Simulation summary

Compound  Case  Method  Volume [Å³/atom]  measured
calcium ferrite-type strontium indate  +0.8% isotropic strain within the (001) plane  DFT-PBEsol  13.3  unstrained SrIn2O4 (Pnma): volume = 13.10 Å³/atom (diffraction)